Calculated properties

Crystal  Space group  Theory  Remark  Result  experiment
NdB6  #221  LAK  -  elastic modulus C33 482 GPa; elastic modulus C44 73.2 GPa; elastic modulus C66 73.2 GPa  C44 = 59 GPa (single crystal, 200 K, ultrasonic)
CuSe3Br  #53  SCAN  -  V/N 26.0 Å³ per atom  volume = 24.80 Å³/atom (diffraction)
NaI  #225  PBEsol, Reuss's bound at 300 K, on the crystal relaxed again in that  -  bulk modulus K 14 GPa  bulk modulus = 16.1 GPa (295 K, average of room-temperature measurements in Landolt-Börnstein)
Ni3S2  #155  revPBE  -  net magnetization 0.00 μB/atom  -
marcasite-type CrSb2  -  vdW-DF3-opt2  -  Cr spin moment 2.54 μB  ordered moment = 1.94 μB (marcasite/loellingite type, for Cr, 4 K, neutron diffraction)
MnGa4  #229  BEEF-vdW  in its own antiferromagnetic order  net magnetization 0.00 μB/atom  -
body-centered cubic Mo  -  BEEF-vdW  -  unit-cell edge length a 3.166 angstrom  a = 3.147 Å (bcc, 293 K)
half-Heusler MnPtSn  -  vdW-DF-cx  -  Mn spin moment 3.66 μB  ordered moment = 3.52 μB (cubic half-Heusler, for Mn, 2 K, powder neutron diffraction)
thenardite-type Ag2SO4  -  r2SCAN+rVV10  -  theoretical minimum direct band gap 1.90 eV  -
Zn2PN3  #36  r2SCAN+D4  -  unit-cell edge length a 9.294 angstrom; lattice constant b 5.427 angstrom; c-axis lattice parameter 4.914 angstrom  a = 9.378, b = 5.477, c = 4.924 Å (powder X-ray diffraction, on the paper's own axes)
CsCl-type NH4Cl  #215  revPBE+D3  -  ΔEf -0.64 eV/atom  NH4Cl (solid, Pm-3m): formation enthalpy = -314.4 kJ/mol (298 K)
cubic ScF3  -  DFT-PBEsol  of the electrons alone, at long wavelengths  refractive index 1.50; double refraction 0.000  refractive index = 1.401 (at 589 nm, only one index listed)
TbPO4  I41/amd  LAK  -  modulus of elasticity in shear (isotropic) 62.7 GPa; E_iso 166 GPa; isotropic Poisson's ratio 0.320; elastic modulus C11 280 GPa; elastic modulus C12 33.3 GPa; elastic modulus C13 107 GPa  -
Ni3S4  Fd-3m  HSE06+D3  D3 may have made this false  net magnetization 0.00 μB/atom  -
beta-LiGaO2  -  vdW-DF2  -  bulk modulus K 84 GPa  -
Rb3Sb2Br9  #164  AM05  -  V/N 38.4 Å³ per atom  volume = 37.89 Å³/atom (diffraction)
NaCl-type SrS  -  SCAN  -  theoretical energy gap 2.89 eV  band gap = 4.1 eV
WB4  P63/mmc  r2SCAN+D3  -  V/N 8.2 Å³ per atom  -
chalcopyrite ZnGeAs2  I-42d  r2SCAN-L  -  ΔEf -0.20 eV/atom  formation enthalpy = -73.2 kJ/mol
Heusler Pd2TiIn  -  SCAN  -  unit-cell edge length a 6.374 angstrom  a = 6.365 Å
Co2FeSi  #225  rVV10  -  Co spin moment 1.35 μB; Fe spin moment 2.72 μB  ordered moment = 1.2 μB (L2_1 full Heusler, for Co, 300 K, XMCD at L2), ordered moment = 2.6 μB (L2_1 full Heusler, for Fe, 300 K, XMCD at L2)
ottemannite Sn2S3  -  HSE06+D3  -  theoretical minimum direct band gap 1.10 eV  -
Be4B  #129  DFT-r2SCAN  -  modulus of elasticity in shear (isotropic) 159 GPa; E_iso 346 GPa; isotropic Poisson's ratio 0.0885; elastic modulus C11 383 GPa; elastic modulus C12 -16.2 GPa; elastic modulus C13 51.0 GPa  shear modulus = 135 GPa (ceramic, contains BeO and BeB2 impurities, some porosity), Poisson's ratio = 0.094 (ceramic, 1.5% voids)
VAu2  #63  PBE0  in its own antiferromagnetic order  net magnetization 0.00 μB/atom  -